First-principles data

When MnTi2O4 (#58) is calculated with DFT-r2SCAN, the energy of formation is -2.83 eV/atom.
When InSn4Sb7 (#164) is calculated with r2SCAN+rVV10, for the best-conducting or the mean polarisation, the energy of the lowest plasmon for the best-conducting or the mean polarisation is 14.68 eV.
When BaCu2O4 (#69) is calculated with r2SCAN+U, the bulk modulus is 68 GPa.
We ran r2SCAN+rVV10 on cubic ZnIn2S4 (Fd-3m) and found that its bulk modulus is 82 GPa.
When Sr2CuO3 (Immm) is measured, the volume is 14.54 Å³/atom (diffraction). We ran r2SCAN+U on Sr2CuO3 (Immm) and found that its volume is 14.5 Å³/atom.
When Sc3Sb2Te (#63) is calculated with DFT-r2SCAN, the volume is 25.9 Å³/atom.
We ran DFT-r2SCAN on Heusler Co2HfSn (#225) and found that its bulk modulus is 171 GPa.
When Li4Ta3NbO12 (#146) is calculated with DFT-r2SCAN, the energy of formation is -2.91 eV/atom.
We ran r2SCAN+rVV10 on TiGeTe (#129) and found that its net moment is 0.00 μB/atom.
We ran the Boltzmann equation for a metal (on r2SCAN's electron-phonon coupling, with PBEsol's spin-orbit correction) on TaSiAs (P4/nmm) (spin-orbit: if heavy) and found that its phonon-limited resistivity at 300 K in r2SCAN, with any correction for spin-orbit coupling is 61.22 μΩ cm, its phonon-limited resistivity at 300 K along the best direction is 58.83 μΩ cm, its ratio of the highest to the lowest resistivity by direction is 1.13, its mean free path of electrons at 300 K in r2SCAN, with any correction for spin-orbit coupling is 7.3 nm, its Drude lifetime of the electrons at 300 K in r2SCAN, with any correction for spin-orbit coupling is 16.1 fs and its resistivity at 300 K of a square wire 8 nm wide in r2SCAN, with any correction for spin-orbit coupling is 108.9 μΩ cm.
When a (001)-oriented surface of V2C (#62) is calculated with DFT-r2SCAN, the surface energy is 3.53 J/m2.
We ran r2SCAN+rVV10 on NiPtS2Br2 (#164) (remark: without scattering by spins) and found that its mean lattice thermal conductivity with one isotope of each element at 300 K by the Boltzmann equation in r2SCAN is 28.76 W/(m K).
Measurements on ZnSnSb2 (I-42d) find a band gap of 0.4 eV (chalcopyrite, 298 K). When chalcopyrite-type ZnSnSb2 is calculated with HSE06+D3, the calculated band gap is 0.78 eV.
We ran DFT-r2SCAN on LiFe2Ru6Al3 (#71) and found that its density is 8.60 g/cm³, its energy above competing phases is 94 meV/atom, its cohesive energy is 5.24 eV/atom and its states at Fermi level is 0.83 per eV per atom.
We ran DFT-HSE06 on TmY7Ac8O24 (#2) (remark: 4f levels left out) and found that its calculated band gap with spin-orbit coupling is 5.80 eV.
We ran DFT-r2SCAN on a (11-1)-oriented surface of CdAlSiAs3 (#9) (remark: may be polar) and found that its surface energy is 0.77 J/m2.